Computed values

Formula	Space group	Case	Functional	Remark	Mean atomic volume [Å3/atom]	expt.
cassiterite (tin dioxide)	-	-0.8% (001) biaxial strain	r²SCAN	-	12	unstrained SnO2 (P42/mnm): volume 11.91 Å³/atom (diffraction)
TiWN	P3m1	uniaxial strain ε = -3% along [0001]	GGA-PBE	-	12	-
V2Mn12P7	P-6	-	GGA-PBE	-	12	-
SnSiO4	Pmma	-	rigid-ion Morse (force field)	-	22	-
TiW2Ta2	Cm	uniaxial strain ε = -1.2% along [001]	GGA-PBE	-	17	-
zinc-blende CdTe	F-43m	+1% uniaxial strain along [001]	SCAN	-	35	unstrained CdTe (F-43m): volume 34.01 Å³/atom (diffraction)
K2Mn3O4	C2/c	-	PBE+U	-	16	-
Pb3S2Se	P-3m1	-2% (0001) biaxial strain	GGA-PBEsol	-	26	-
KCuVN2	P-4m2	-1% (001) biaxial strain	SevenNet-0 (machine-learned potential)	-	15	-
Nb2WMoS8	Pmm2	+2% (010) biaxial strain	GFN1-xTB (tight binding)	doubtful: it relaxed to a cell whose proportions differ from the given one's by over 8%	17	-
Se (selenium)	P3121	-	PBE+D4	-	24	volume 26.10 Å³/atom (diffraction)
Cd5S2Se2Te	I-4m2	-	PET-OMat-S (machine-learned potential)	-	30	-
ordered Sc0.5In0.5N	P3m1	-	r²SCAN	-	15	-
B2 CdAu	-	-	r²SCAN	-	19	volume 18.30 Å³/atom (diffraction)
InB3N2P2	Amm2	-	PET-MAD-S 1.6 (machine-learned potential)	-	12	-
PbGe9	Imm2	-	PET-OMat-S (machine-learned potential)	-	26	-